DFT results

SmRh2 (Fd-3m) by PBE+D3 -> atomic volume 18 A^3/atom; vs lab value: volume = 17.86 Å³/atom (diffraction)
L10 FePt (P4/mmm) by BEEF-vdW -> a-axis lattice constant 2.754 Å, c-axis length 3.776 Å; vs lab value: a = 2.722, c = 3.7 Å (diffraction)
Bi2Ge3O9 (P63/m) by optB88-vdW -> atomic volume 15 A^3/atom; vs lab value: volume = 14.86 Å³/atom (diffraction)
Rh2Si (Pnma) by r²SCAN+D3 -> net spin moment 0.0 μ_B/atom
Na3MoO4Cl (P4/nmm), based on the r2SCAN crystal structure by HSE06 hybrid DFT -> calculated band-gap energy 5.9 eV
wurtzite CdSe (P6_3mc) by PBE0 -> high-frequency dielectric constant 5.92; vs lab value: electronic permittivity = 6.2
hcp Dy (P6_3/mmc) by optB88-vdW (remark: 4f moments left out) -> Dy spin magnetic moment ms 0.00 μ_B; vs lab value: ordered moment = 9.5 μB (for Dy, same in ferromagnetic and helical states, neutron diffraction)
Tl2Hg3S4 (C2/c), on the r2SCAN+rVV10 structure by r²SCAN0 -> calculated band-gap energy 3.2 eV; vs lab value: optical gap = 2.05 eV (at an unstated temperature)
LuCoC2 (Amm2) by HSEsol -> Co spin magnetic moment ms 0.00 μ_B
perovskite NdScO3 by rVV10 -> single-crystal elastic constant C33 272 GPa, single-crystal elastic constant C44 84.7 GPa, single-crystal elastic constant C66 99.3 GPa
GaNb4S8 (F-43m) by r²SCANh -> Nb spin magnetic moment ms 0.00 μ_B
Ca2InNbO6 (P21/c) by revPBE+D3 (remark: of the electrons alone, at long wavelengths) -> refr. index 2.18, refractive index anisotropy (Δn) 0.0329
O3-LiVO2 by vdW-DF-cx (remark: in its own antiferromagnetic order) -> net spin moment 0.0 μ_B/atom
α-ZrW2O8 by PBE+D3 (remark: D3 may have made this false) -> atomic volume 18 A^3/atom; vs lab value: volume = 17.44 Å³/atom (diffraction)
Hg3AsS4Br (P6_3mc) by r²SCAN0 -> atomic volume 26 A^3/atom
YAG (Y3Al5O12) (Ia-3d), on the r2SCAN structure by r²SCANh -> calculated band-gap energy 6.0 eV; vs lab value: optical gap = 6.9 eV (295 K, host exciton peak)
Ba2Cu3O4Cl2 (I4/mmm) by r2SCAN meta-GGA -> energy required to separate the solid into free neutral atoms 4.48 eV atom⁻¹
CdCl2-type NiCl2 by PBE+U -> atomic volume 25 A^3/atom; vs lab value: volume = 20.31 Å³/atom (diffraction)
perovskite CsCaCl3, r2SCAN+rVV10 optimized structure by G₀W₀@r²SCAN -> calculated direct gap Eg^dir 8.75 eV
AlB2-type HfB2 (P6/mmm) by PBE+D3 -> single-crystal elastic constant C33 466 GPa, single-crystal elastic constant C44 278 GPa, single-crystal elastic constant C66 280 GPa
perovskite YTiO3 by HSEsol -> single-crystal elastic constant C33 304 GPa, single-crystal elastic constant C44 75.1 GPa, single-crystal elastic constant C66 99.5 GPa
K3Mo10O30 (C2/m) by optB86b-vdW -> net spin moment 0.0 μ_B/atom
SbTeI (C2/m), r2SCAN+rVV10 optimized structure by DD-RSH-CAM with spin-orbit coupling -> calculated band-gap energy 1.1 eV; vs lab value: SbTeI (phase not stated): optical gap = 1.25 eV (along c, E parallel to c)
vacancy-ordered double perovskite Cs2TeBr6 by r²SCAN+D4 -> atomic volume 37 A^3/atom; vs lab value: volume = 35.85 Å³/atom (diffraction)